{"formula": "Cr3Si-type Mo3Si", "xc": "SCAN", "remark": "doubtful: it includes the strain energy of another functional's geometry", "formation energy [eV per atom]": -0.29, "experimental value": "formation enthalpy -125.2 kJ/mol, or -0.3244 eV/atom (single crystal, 298 K)"}
{"formula": "ZrNbC", "sg": "R3m", "xc": "PBEsol", "formation energy [eV per atom]": -0.57}
{"formula": "CaNi2Ge2", "sg": "I4/mmm", "xc": "LDA", "formation energy [eV per atom]": -0.62}
{"formula": "B3NP2", "sg": "Imm2", "xc": "PBE", "remark": "doubtful: it includes the strain energy of another functional's geometry", "formation energy [eV per atom]": -0.38}
{"formula": "PtCu", "sg": "P63/mmc", "xc": "PBEsol", "formation energy [eV per atom]": 0.37}
{"formula": "Co2P", "sg": "Fm-3m", "xc": "r²SCAN", "formation energy [eV per atom]": -0.48, "experimental value": "Co2P (Pnma): formation enthalpy -44.8 kcal/mol, or -0.648 eV/atom (298 K)"}
{"formula": "TaGeC2", "sg": "R3m", "xc": "PBEsol", "formation energy [eV per atom]": 0.36}
{"formula": "AuPd2In", "sg": "P-3m1", "xc": "PBEsol", "formation energy [eV per atom]": -0.20}
{"formula": "CsCl-type LaZn", "sg": "Pm-3m", "xc": "r²SCAN", "formation energy [eV per atom]": -0.33, "experimental value": "formation enthalpy -0.311 eV per atom (give or take 0.053, at 298 K, by solution calorimetry in tin)"}
{"formula": "A15 V3Ge", "sg": "Pm-3n", "xc": "PBE", "formation energy [eV per atom]": -0.33, "experimental value": "formation enthalpy -141.2 kJ/mol (cubic, 298 K)"}
{"formula": "CdAgSb", "sg": "F-43m", "xc": "PET-OMAD-S (machine-learned potential)", "formation energy [eV per atom]": 0.01}
{"formula": "Pt2Al3", "sg": "P-3m1", "xc": "PBEsol", "formation energy [eV per atom]": -1.00, "experimental value": "formation enthalpy -475 kJ/mol (quoted from the de Boer and Pretorius compilations)"}
{"formula": "ScInN2", "sg": "P4/nmm", "case": "2:2 superlattice", "xc": "LDA", "formation energy [eV per atom]": -1.13}
{"formula": "ZnTe", "sg": "F-43m", "xc": "r²SCAN", "formation energy [eV per atom]": -0.57, "experimental value": "formation enthalpy -120 kJ/mol (zincblende (B3), 298 K)"}
{"formula": "RuAlN2", "sg": "P-4m2", "xc": "MACE-MPA-0 (machine-learned potential)", "remark": "doubtful: it relaxed to a cell whose proportions differ from the given one's by over 8%", "formation energy [eV per atom]": -0.27}
{"formula": "BeHgS2", "sg": "R3m", "xc": "PBEsol", "formation energy [eV per atom]": -0.50}